First-principles data

compound; symmetry; method; volume [Å³ per atom]; expt.
caesium silver bismuth chloride double perovskite; -; r2SCAN+rVV10; 30.8; volume 31.43 Å³/atom (293 K, diffraction)
AgSc(SO4)2; C2/m, No. 12; DFT-r2SCAN; 13.7; -
GaSe2; P1, No. 1; r2SCAN+rVV10; 24.8; -
dibarium titanate (Ba2TiO4); I4/mmm, No. 139; DFT-r2SCAN; 15.3; Ba2TiO4 (P21/c): volume 17.65 Å³/atom (diffraction)
half-Heusler MgCuSn; -; DFT-r2SCAN; 19.6; volume 20.09 Å³/atom (diffraction)
BaMo2O4(PO4)2; P21/c, No. 14; DFT-r2SCAN; 13.5; volume 13.28 Å³/atom (diffraction)
perovskite lanthanum tungsten nitride; -; DFT-r2SCAN; 13.0; -
Ag2CuMnO4; P2/m; r2SCAN+U; 12.0; -
BaIr(PO4)2; C2/m, No. 12; DFT-r2SCAN; 13.7; -
SrMg3(CO3)4; R32, No. 155; DFT-r2SCAN; 10.5; -
BaZnOS; Cmcm; DFT-r2SCAN; 19.5; volume 19.47 Å³/atom (240 K, diffraction)
KGe3TaO9; P-6c2, No. 188; DFT-r2SCAN; 15.4; volume 15.25 Å³/atom (diffraction)